Simulation summary

Calculations on monoclinic BaCdO$_{8}$S$_{2}$ (space group C2/c) with HSE06 hybrid DFT yield a theoretical min. direct gap of 6.44 eV and a density of 3.95 g/cc.
Calculations on cubic AlF$_{6}$Lu (space group Fm$\bar{3}$m) with HSE06 hybrid DFT yield a theoretical min. direct gap of 9.47 eV, a density of 4.28 g/cc and a formation energy with respect to competing phases of -14 meV per atom.
With HSE06 hybrid DFT, we obtain for monoclinic ordered BeI$_{1.5}$Br$_{0.5}$ (space group C2) a theoretical min. direct gap of 4.99 eV.
As measured, O7Sr2Ta2 (Cmcm) has a band gap of 4.6 eV (powder). Calculations on orthorhombic O$_{7}$Sr$_{2}$Ta$_{2}$ (space group Cmcm) with HSE06 hybrid DFT yield a theoretical min. direct gap of 4.50 eV, a theoretical band gap in the presence of spin-orbit coupling of 4.47 eV, a density of 7.00 g/cc and a formation energy with respect to competing phases of -21 meV per atom.
Calculations on tetragonal BaO$_{3}$Si (space group I$\bar{4}$) with HSE06 hybrid DFT yield a theoretical min. direct gap of 5.71 eV.
With r²SCANh, we obtain for Ca2Sn2Si3O12 (space group I41/acd) a theoretical min. direct gap of 5.13 eV, a theoretical band gap in the presence of spin-orbit coupling of 5.13 eV, a density of 4.39 g/cc and a formation energy with respect to competing phases of 45 meV per atom.
Calculations on triclinic BrCl$_{4}$Rb$_{2}$Sb (space group P1) with HSE06 hybrid DFT yield a theoretical min. direct gap of 4.38 eV.
Calculations on rhombohedral Cl$_{6}$CuNb (space group R3) with HSE06 hybrid DFT yield a theoretical min. direct gap of 1.91 eV.
With DFT (PBE), we obtain for double perovskite HfLa$_{2}$MgO$_{6}$ a theoretical min. direct gap of 4.39 eV.
With r2SCAN meta-GGA, we obtain for monoclinic FeKNaO$_{5}$P (space group P2$_{1}$/m) a theoretical min. direct gap of 2.69 eV.
As measured, F6KSb (cubic, Ia-3) has a density of 3.457 g/cm³. With PBE0, we obtain for tetragonal F$_{6}$KSb (space group I4/m) a theoretical min. direct gap of 8.86 eV, a density of 2.46 g/cc and a formation energy with respect to competing phases of -258 meV per atom.
With HSEsol, we obtain for cubic Cl$_{6}$Fr$_{2}$Hf (space group Fm$\bar{3}$m) a theoretical min. direct gap of 5.59 eV, a density of 4.69 g/cc and a formation energy with respect to competing phases of -67 meV per atom.
As measured, Nb3Br8 (layer-dimerized low-temperature phase, R-3m) has an optical gap of 0.37 eV (single crystal, FTIR transmission spectroscopy). Calculations on Nb3Br8 (space group P3m1) with HSE06 hybrid DFT yield a theoretical min. direct gap of 1.26 eV.
With HSE06 hybrid DFT, we obtain for monoclinic F$_{6}$MgPb$_{2}$ (space group C2/c) a theoretical min. direct gap of 6.19 eV, a density of 7.14 g/cc and a formation energy with respect to competing phases of 17 meV per atom.
With r²SCAN+rVV10, we obtain for trigonal AsCsPb (space group P3m1) a theoretical min. direct gap of 0.81 eV.
In the lab, LiAlSiO4 (low eucryptite) shows a density of 2.63 g/cm³. With HSE06 hybrid DFT, we obtain for alpha-eucryptite (LiAlSiO4) (space group R3) a theoretical min. direct gap of 7.13 eV, a density of 2.66 g/cc and a formation energy with respect to competing phases of -21 meV per atom.
Calculations on hexagonal Br$_{6}$PtRb$_{2}$ (space group P6$_{3}$mc) with HSE06 hybrid DFT yield a theoretical min. direct gap of 2.58 eV and a theoretical band gap in the presence of spin-orbit coupling of 2.42 eV.
Calculations on NiCoF6 (space group C2/c) with r²SCAN+U yield a theoretical min. direct gap of 1.78 eV.
Calculations on tetragonal C$_{4}$N$_{4}$PtZn (space group P4$_{2}$/mcm) with r2SCAN meta-GGA yield a theoretical min. direct gap of 4.52 eV.
Calculations on CaB2O3F2 (space group P31m) with DFT (PBE) yield a theoretical min. direct gap of 6.67 eV.
With HSE06 hybrid DFT, we obtain for monoclinic I$_{4}$Nb (space group Cc) a theoretical min. direct gap of 0.89 eV.
Calculations on monoclinic Cl$_{3}$GeK (space group P2$_{1}$/m) with HSE06 hybrid DFT yield a theoretical min. direct gap of 4.51 eV.
With r²SCANh, we obtain for orthorhombic Y2TiO5 (space group Pnma) a theoretical min. direct gap of 5.01 eV, a theoretical band gap in the presence of spin-orbit coupling of 4.86 eV, a density of 4.76 g/cc and a formation energy with respect to competing phases of -21 meV per atom.
As measured, RuSbTe (P21/c) has a band gap of 0.5 eV (thermal gap, from data above 500 K, resistivity vs temperature). Calculations on arsenopyrite-type RuSbTe (space group P2$_{1}$/c) with r2SCAN meta-GGA yield a theoretical min. direct gap of 0.87 eV.
Calculations on Ga2(SO4)F4 (space group I222) with r²SCAN0 yield a theoretical min. direct gap of 7.58 eV, a density of 4.39 g/cc and a formation energy with respect to competing phases of 82 meV per atom.
Calculations on tetragonal IrNa$_{4}$O$_{4}$ (space group I4/m) with r²SCAN+rVV10 yield a theoretical min. direct gap of 1.06 eV.
In experiments on BiSBr (Pnma), the smallest direct gap is 1.97 eV (nanostructure, diffuse reflectance). With HSE06 hybrid DFT, we obtain for demicheleite-(Br) (BiSBr) (space group Pnma) a theoretical min. direct gap of 2.78 eV.
Calculations on triclinic Hf$_{2}$O$_{9}$Ta$_{2}$ (space group P$\bar{1}$) with r2SCAN meta-GGA yield a theoretical min. direct gap of 3.68 eV.
In the lab, Be3N2 (Ia-3) shows a band gap of 3.8 eV (film, ellipsometry). Calculations on anti-bixbyite Be$_{3}$N$_{2}$ with HSE06 hybrid DFT yield a theoretical min. direct gap of 4.57 eV.
Calculations on orthorhombic ZnSnN2 (space group Pna21) with HSE06 hybrid DFT yield a theoretical min. direct gap of 1.33 eV.
With DFT (PBE), we obtain for orthorhombic Mn$_{3}$Rb$_{2}$Te$_{4}$ (space group Ibam) a theoretical min. direct gap of 1.26 eV.
Calculations on orthorhombic Ag$_{3}$S$_{4}$Ta (space group Pmn2$_{1}$) with HSE06 hybrid DFT yield a theoretical min. direct gap of 2.54 eV.